Q: What does LDA give for monoclinic VTaSi4 (P2, No. 3) (-1% (100) biaxial strain) (remark: doubtful)?
A: The energy relative to the unstrained cell is 4.099 meV/atom.

Q: What does PBE give for orthorhombic AgTa (Cmmm, No. 65) (in the unit cell of WAg) (remark: without LO-TO splitting)?
A: The top optical phonon is 174 cm-1.

Q: What does PET-OMAD-S+D3(BJ) (machine-learned potential) give for rhombohedral GaInO3 (R-3, No. 148)?
A: The volume is 11.0 Å³/atom.
As measured, GaInO3 (P63/mmc) has a volume of 11.42 Å³/atom (diffraction).

Q: What does LDA+U give for trigonal Cd7MgO8 (P3m1, No. 156)?
A: The theoretical band gap is 0.00 eV.

Task: estimate the PBEsol result for monoclinic AlGaAs2 (Cm, No. 8) (+1.6% (100) biaxial strain).
Answer: longest distance from Al to its first shell of neighbours 2.484 Å and strain normal to the (100) plane -0.708 %

Task: estimate the PBE result for tetragonal CoFeLi2P2 (P-4m2, No. 115).
Answer: volume 13.1 Å³/atom

Task: estimate the PBE result for rhombohedral WLa2MgO6 (R-3, No. 148).
Answer: volume 12.7 Å³/atom

Task: estimate the WC result for triclinic BiSbAs2O10 (P-1, No. 2) (-1% (100) biaxial strain).
Answer: volume 14.1 Å³/atom